r2SCAN predicts that the titanium cobalt silicide Ti3Co2Si3 [#63] has an average volume per atom of 13 Å^3/atom.

rVV10 gives C18H12N2Se2 [#2] an average volume per atom of 11 Å^3/atom.

HSE06 predicts that ordered ZnSe0.5Te0.5 [#160] (R3m configuration, 12% heteroatomic pairs) has an average volume per atom of 26 Å^3/atom.

r2SCAN gives the Rh-Cd compound Rh2Cd3 [#164] an average volume per atom of 19 Å^3/atom.

r2SCAN predicts that the Sc-Mo-Al-In compound ScMo2AlIn3 [#65] (Cmmm configuration, 50% heteroatomic pairs) has an average volume per atom of 19 Å^3/atom.

PBE+U gives the vanadium indium gallium oxide V3InGa2O9 [#4] an average volume per atom of 12 Å^3/atom.

LAK gives A15 Zr3Au [#223] an average volume per atom of 22 Å^3/atom. Experiment gives it a volume of 20.64 Å³/atom (diffraction).

r2SCAN predicts that La3RhIn3Sn2 [P-62m] has an average volume per atom of 27 Å^3/atom.

SevenNet-l3i5 (machine-learned potential) predicts that ordered Zr0.5Hf0.5O2 [#166] has an average volume per atom of 11 Å^3/atom.

r2SCAN gives the Fe-Pt-Ni compound FePt3Ni2 [#65] an average volume per atom of 13 Å^3/atom.

r2SCAN gives C6 Si5 Sn1 [#146] (uniaxially strained by -1% along [0001]) an average volume per atom of 11 Å^3/atom.

SevenNet-0 (machine-learned potential) predicts that the Cr-Ni-Co-Al compound CrNiCo4Al2 [#166] has an average volume per atom of 11 Å^3/atom.

SevenNet-l3i5 (machine-learned potential) predicts that the indium aluminum antimonide In2AlSb3 [#65] has an average volume per atom of 27 Å^3/atom.

rev-vdW-DF2 predicts that Cl6 Pt1 S2 [#2] (pressurized to 1 GPa) has an average volume per atom of 23 Å^3/atom.

PBEsol predicts that Ti3TaAl2C2 [P3m1] (-0.75% biaxial strain in the (10-10) plane) has an average volume per atom of 14 Å^3/atom.

r2SCAN predicts that the palladium lead phosphide Pd5PbP [#123] has an average volume per atom of 16 Å^3/atom.